DFT results

[HSE] YScCu2O4 (space group #164), under biaxial strain of -2.4% in the (0001) plane: calculated energy gap = 3.95 eV
[r2SCAN+D3(BJ)] C18H8N4O2 (space group C2/m), +2% uniaxial strain along [100]: volume = 9.6 Å^3/atom; vs lab value: unstrained C18H8N4O2 (C2/m): volume 10.04 Å³/atom (296 K, diffraction)
[PET-MAD-S 1.6 (machine-learned potential)] Ba2ZnAsBi (space group #11), under biaxial strain of -3% in the (010) plane: volume = 34.7 Å^3/atom
[r²SCAN] V10CuAu (space group #12), +4.5% shear deformation between [010] and [100]: density of electronic states g(E) within roughly 0.4 eV on either side of the Fermi level = 1.020 states/eV per atom, strain energy per atom = 5.543 meV/atom, tangential stress = 2.953 GPa